Crystal & Symmetry & Case & Theory & Result & experimental value \\
\hline
Al$_{3}$B$_{2}$P$_{4}$Sb & R3m, rhombohedral & - & DFT-r2SCAN & computed band gap 0.00 eV & - \\
La$_{3}$YRh$_{4}$ & Cm, monoclinic & - & N12 & mean density of states in a window of roughly ±0.4 eV centred on E$_{F}$ 0.518 states/eV per atom; energy of mixing ΔE$_{mix}$ (reference states: LaRh and YRh, both in space group Cmcm) 3.905 meV atom⁻¹ & - \\
FeB-type TiSi & Pnma, orthorhombic & +0.5% biaxial strain in the (001) plane & DFT-PBEsol & volume per atom 14.6 A^3/atom & - \\
antifluorite Na$_{2}$S & Fm$\bar{3}$m, cubic & - & WC & volume per atom 23.1 A^3/atom & volume = 23.39 Å³/atom (diffraction) \\
ZrRu$_{2}$Si & Fm$\bar{3}$m, cubic & at 6 GPa & DFT-PBEsol & minimum optical phonon frequency ω$_{min}$ at the Γ point (imaginary modes negative) 231.6 cm⁻¹; mean phonon thermal conductivity κ$_{ph}$ at a temperature of 300 K 17.93 W/m·K; κ$_{l}$,avg (300 K, no isotope scattering) 20.24 W/m·K & - \\
Nb$_{2}$Au & I4/mcm, tetragonal & - & PET-OMat-S (machine-learned potential) & polycrystalline shear modulus in the Voigt-Reuss-Hill approximation 45.68 GPa; isotropic Young's modulus in the Voigt–Reuss–Hill (VRH) scheme 126.0 GPa; second-order elastic constant C$_{11}$ 242.3 GPa; second-order elastic constant C$_{12}$ 133.5 GPa; second-order elastic constant C$_{13}$ 137.0 GPa; second-order elastic constant C$_{33}$ 256.1 GPa & - \\
ScBr2Cl & C2/m & - & HSE06+D3 & average nearest-neighbor distance around Cl (CN = 2) 2.495 Å & - \\
ordered SrPtSi$_{1.5}$Ge$_{1.5}$ & C2, monoclinic & - & SG4 & formation energy from the elements -0.71 eV/atom & - \\